orthorhombic BiRuO4 [Cmcm, No. 63] by r2SCAN shifted to the HSE06 gap -> static refractive index n(0) 3.08, electronic contribution to the dielectric constant 9.49, n at 589 nm 3.97, long-wavelength Δn 0.378, birefringence (λ = 589 nm) 0.847, direct absorption edge (α = 1 μm⁻¹) 2.23 eV
tetragonal K2AmP4O12 [I-4, No. 82] by r2SCAN shifted to the HSE06 gap -> refractive index at 589 nm (E ⊥ c) 1.64, nc(589 nm) 1.66
trigonal CaAg2(CO3)2 [P-3, No. 147] by r2SCAN with spin–orbit coupling -> SOC-induced valence-band spin splitting 0.00 meV, spin-splitting coefficient αVB 0.00 eV Å, conduction-band spin splitting 0.00 meV, CB spin-splitting coefficient α 0.00 eV Å
Ag5(BF4)2F4 [P-1] by r2SCAN meta-GGA -> average net Bader charge per Ag atom 0.91 e, average net Bader charge per B atom 2.51 e, average net Bader charge per F atom -0.80 e
Ti2Fe2Ni2GaAl [P-4m2] by r2SCAN meta-GGA -> D(EF) 0.42 per eV per atom
monoclinic W5Mo7 [C2/m, No. 12] by r2SCAN meta-GGA -> mean atoms-in-molecules (AIM) basin volume for W 16.5 Å3, mean atoms-in-molecules (AIM) basin volume for Mo 15.2 Å3
Y4InC2Bi [P-6m2] by r2SCAN meta-GGA -> plasma frequency ωp 3.96 eV, Fermi-surface rms average of vF 7.18 ×10⁵ m/s, resistivity–mean free path product (ρλ) 26.1 ×10⁻¹⁶ Ω m², ωp,min 0.30 eV, maximum Drude plasma frequency 4.84 eV, ρλ product along the best axis 17.5 ×10⁻¹⁶ Ω m²
lead-tin yellow type I (Pb2SnO4) [P4_2/mbc, No. 135] by r2SCAN meta-GGA -> average net Bader charge per Pb atom 1.30 e, average net Bader charge per Sn atom 2.53 e, average net Bader charge per O atom -1.28 e
cubic Fe4RhPd [F-43m, No. 216] by r2SCAN meta-GGA -> D(EF) 0.48 per eV per atom
trigonal PtTeS [P3m1, No. 156] by r2SCAN+rVV10 -> Fermi-level density of states g(EF) in the presence of SOC 0.22 per eV per atom
RbTlBeF4 [P21/m] by r2SCAN meta-GGA -> electric field gradient (EFG) Vzz at rubidium nuclei -3.23 ×10²¹ V/m², EFG asymmetry (Rb) 0.16, modulus of the rubidium nuclear quadrupole coupling e²Qq/h 10.4 MHz, highest pure quadrupole resonance frequency of rubidium 5.24 MHz, electric field gradient (EFG) Vzz at thallium nuclei 1.29 ×10²¹ V/m², EFG asymmetry (Tl) 0.94
tetragonal LaTiSb2 [P4/nmm, No. 129] by r2SCAN+rVV10 -> theoretical energy band gap 0.00 eV
hexagonal Mg15Hf [P-6m2, No. 187] by r2SCAN meta-GGA -> theoretical energy band gap 0.00 eV
Ho2NiSn6 [Cmmm] by r2SCAN meta-GGA -> Re εr at 633 nm wavelength -4.4, imaginary part of the dielectric constant at a wavelength of 633 nm 24
tetradymite (Bi2Te2S) by HSE06 hybrid DFT -> theoretical energy band gap 0.78 eV; vs experiment: band gap 0.22 eV (polycrystal, from the Seebeck coefficient against temperature)
rhombohedral BiBO3 (bismuth orthoborate) [R-3c, No. 167] by r2SCAN meta-GGA -> O 2p electron count per atom (filled states) 5.0, O 2p-band center vs. VBM (occupied states) -4.01 eV
monoclinic Li4FeAlO6 [C2, No. 5] by r2SCAN+U -> theoretical minimum direct band gap 1.79 eV
cubic Pa3PuO8 [Pm-3m, No. 221] by r2SCAN meta-GGA -> theoretical energy band gap 0.00 eV
monoclinic Ti4AgSi4 [C2/m, No. 12] by r2SCAN meta-GGA -> resistivity–mean free path product along the worst axis 25.5 ×10⁻¹⁶ Ω m²
monoclinic Tl2SrMgF6 [C2/m, No. 12] by r2SCAN meta-GGA -> average net Bader charge per Tl atom 0.86 e, average net Bader charge per Sr atom 1.70 e, average net Bader charge per Mg atom 1.79 e, average net Bader charge per F atom -0.87 e
monoclinic Li3ScBr6 (lithium scandium bromide) [C2, No. 5] by r2SCAN+rVV10 -> minimum Sc–Br interatomic distance 2.65 Å, minimum Li–Br interatomic distance 2.67 Å
Hg2SnS2Br2 [P21/c], 119Sn Mössbauer spectrum by r2SCAN+rVV10 -> Sn Mössbauer isomer shift with respect to CaSnO3 or SnO2 4.00 mm/s, Sn Mössbauer ΔEQ 0.21 mm/s, electric field gradient (EFG) Vzz at tin nuclei -2.44 ×10²¹ V/m², EFG asymmetry (Sn) 0.28
monoclinic PtAg3 [C2/m, No. 12] by r2SCAN meta-GGA -> absorption cross section per unit volume of a small sphere in water from 400 to 700 nm 22 μm²/μm³, absorption cross section per unit volume of a small sphere in water from 700 to 1350 nm 5.5 μm²/μm³
trigonal RbMnPuBr6 [P-31c, No. 163] by r2SCAN+U+rVV10 -> me* in the ab plane 23 m₀